DFT results

InGaAlP$_{3}$ (indium gallium aluminum phosphide) (space group Cm) (+0.5% [010] uniaxial strain) was studied in DFT-PBEsol, where its maximum distance from In to its first-shell neighbors equals 2.546 Å and its mean strain normal to the load axis equals -0.127 %. GdCoGe (gadolinium cobalt germanide) (space group Pnma) was studied in PBE+U, where its net magnetization equals 2.4 μB/atom. Fe$_{2}$CoNi intermetallic (space group P2/m) was studied in EAM (force field), where its softest optical mode frequency at q = 0 (negative if unstable) equals 111.8 cm⁻¹. Sr$_{3}$MnVO$_{7}$ (strontium manganese vanadium oxide) (space group Amm2) was studied in DFT (r2SCAN), where its net magnetization equals 0.3 μB/atom. W$_{2}$Mo intermetallic (space group P-3m1) (biaxially strained by +1.5% in the (0001) plane, cell otherwise fixed) was studied in SCAN, where its mean density of states in a window of roughly ±0.2 eV centred on E$_{F}$ equals 0.455 states/eV per atom and its avg. Fermi velocity v$_{F}$ equals 8.242 10⁵ m/s. Within HSE06@PBE, GeLi$_{8}$O$_{8}$Si (space group Amm2) ([010] axis strained by +1.6%, remaining dimensions unchanged) is found to have a calculated minimum direct energy gap of 6.354 eV. Within EAM (force field), Ag$_{2}$Cu$_{2}$Al intermetallic (space group R3m) ([0001] axis strained by +3.6%, remaining dimensions unchanged) is found to have an energy relative to the unstrained structure of 8.747 meV per atom and a uniaxial stress σ (positive in tension) of 4.880 GPa. Within PW91, TaCrN$_{2}$ (tantalum chromium nitride) (space group Pmm2) is found to have a net magnetization of 0.0 μB/atom. Al$_{2}$B$_{3}$GaN$_{6}$ (space group Amm2) was studied in PBE+D3(BJ), where its maximum distance from B to its first-shell neighbors equals 1.673 Å. TaVS$_{8}$ (tantalum vanadium sulfide) (space group P422) (keeping the TaNbS$_{8}$ lattice) was studied in DFT-PBE (remark: doubtful), where its net magnetization equals 0.0 μB/atom. Within DFT-PBE, tau-AlMn is found to have an incompressibility of 131 GPa. EuCd$_{2}$As$_{2}$ (europium cadmium arsenide) (space group P-3m1) was studied in DFT-PBEsol, where its volume equals 24 A^3/atom. Within DFT-PBEsol, CN$_{2}$Nb$_{2}$Zr (space group I4/mmm) is found to have a ρλ along the c-axis of 14.18 10⁻¹⁶ Ω m². AlAsGa$_{3}$P$_{3}$ (space group Cm) (biaxially strained by +3% in the (010) plane, cell otherwise fixed) was studied in DFT-PBEsol, where its calculated minimum direct energy gap equals 1.008 eV. Within HSE06@PBE, Cl$_{2}$Li$_{5}$PS$_{4}$ (space group Amm2) (biaxially strained by +1% in the (001) plane, cell otherwise fixed) is found to have a calculated minimum direct energy gap of 4.030 eV. Cd$_{2}$SSe (space group R3m) (applied [11-20]–[0001] shear of +1.8%) was studied in DFT-PBE, where its hole conductivity effective mass (directional harmonic mean) equals 0.205 m0, its energy relative to the unstrained structure equals 0.385 meV per atom and its shear component of the stress tensor equals 0.250 GPa. Experimentally, unstrained N4Sn3 (γ, spinel, Fd-3m) has a density of 7.42 g/cm³. Within DFT-PBE, beta-N$_{4}$Sn$_{3}$ (-1.5% [11-20] uniaxial strain) is found to have a lattice parameter c of 3.476 Å, a ρ of 5.721 g/cm3, a mean nearest-neighbour (NN) spacing of 2.050 Å, a minimum first-shell distance around N of 2.045 Å, a maximum distance from N to its first-shell neighbors of 2.079 Å and a mean strain normal to the load axis of 0.537 %. Within DFT-PBEsol, Ga2AlP3 (space group I-4m2) (-1% biaxial strain in the (110) plane) is found to have an ε$_{zz}$ (z normal to the (110) plane) of 0.936 %. Within PBE0, YScInN$_{3}$ (yttrium scandium indium nitride) (space group P3m1) is found to have a calculated electronic band gap of 3.0 eV. DyNiGa$_{3}$ intermetallic (space group Cmcm) was studied in DFT-PBE, where its lattice parameter a equals 5.924 Å, its unit cell dimension b equals 10.18 Å and its lattice parameter c equals 5.844 Å. Within DFT (r2SCAN), Au2In6Sn (space group P-3m1) (+1.2% biaxial strain in the (0001) plane) is found to have a lattice parameter a of 4.756 Å, a lattice parameter c of 24.13 Å, a ρ of 8.442 g/cm3, a mean nearest-neighbour (NN) spacing of 2.885 Å, a minimum first-shell distance around Sn of 3.020 Å and a maximum distance from Sn to its first-shell neighbors of 3.333 Å. AsNb$_{3}$P$_{2}$ (space group Imm2) was studied in PET-OMat-S (machine-learned potential), where its isotropic shear modulus μ (Hill approximation) equals 97.32 GPa and its Young's modulus E in the Hill approximation equals 246.0 GPa. Within DFT-PBE, CuInAl intermetallic (space group Amm2) ([100] axis strained by +1.5%, remaining dimensions unchanged) is found to have a calculated electronic band gap of 0.0 eV. Within DFT-PBE, MgHfHg$_{6}$ intermetallic (space group P-6m2) is found to have a ρ of 13.13 g/cm3, a mean nearest-neighbour (NN) spacing of 3.053 Å, a lattice parameter a of 6.477 Å, a lattice parameter c of 4.896 Å and an average distance from the Hf site to its 12 nearest neighbors of 3.145 Å. Tl2TaNbO6 (space group P4/mmm) (+2% uniaxial strain along [110]) was studied in DFT-PBEsol, where its energy relative to the unstrained structure equals 3.824 meV per atom and its uniaxial stress σ (positive in tension) equals 4.856 GPa. Within DFT (r2SCAN), Al$_{2}$AsGa$_{2}$N$_{2}$P (space group P2) (remark: doubtful) is found to have a mean density of states in a window of roughly ±0.2 eV centred on E$_{F}$ of 0.057 states/eV per atom. Within DFT-PBE, AsGaPTl (space group Pmm2) is found to have an E$_{form}$ of -0.1 eV per atom. Experiment gives unstrained Ag2S (P21/c) a volume of 17.97 Å³/atom (diffraction). Ag$_{2}$S (silver sulfide) (space group Cmcm) ((100) plane strained biaxially by -1.2%) was studied in DFT-PBE, where its volume equals 21 A^3/atom. SrCaRu2O6 (space group I-42m) was studied in vdW-DF-C09, where its mean density of states in a window of roughly ±0.2 eV centred on E$_{F}$ equals 0.731 states/eV per atom, its spin polarization around the Fermi energy equals -12.40 % and its maximum local spin moment equals 0.784 μB. Within DFT-PBE, CaCu$_{2}$O$_{2}$ (calcium copper oxide) (space group I4$_{1}$/amd) is found to have a lattice parameter a of 5.351 Å, a lattice parameter c of 9.530 Å, a ρ of 4.848 g/cm3, a mean nearest-neighbour (NN) spacing of 1.945 Å, a minimum first-shell distance around Cu of 1.862 Å and a maximum distance from Cu to its first-shell neighbors of 1.862 Å. NbW3S2Se6 (space group Cm) was studied in DFT-PBE (remark: doubtful: the average over energy may be far from the value at the Fermi level itself, and can even change the other way), where its mean density of states in a window of roughly ±0.4 eV centred on E$_{F}$ equals 0.269 states/eV per atom. Measurements on Au3Pd (alloy, Fm-3m) find a formation enthalpy of -32 kJ/mol (298 K, direct reaction calorimetry). Within PET-OMat-S (machine-learned potential), L12 Au$_{3}$Pd (space group Pm-3m) is found to have an E$_{form}$ of -0.1 eV per atom.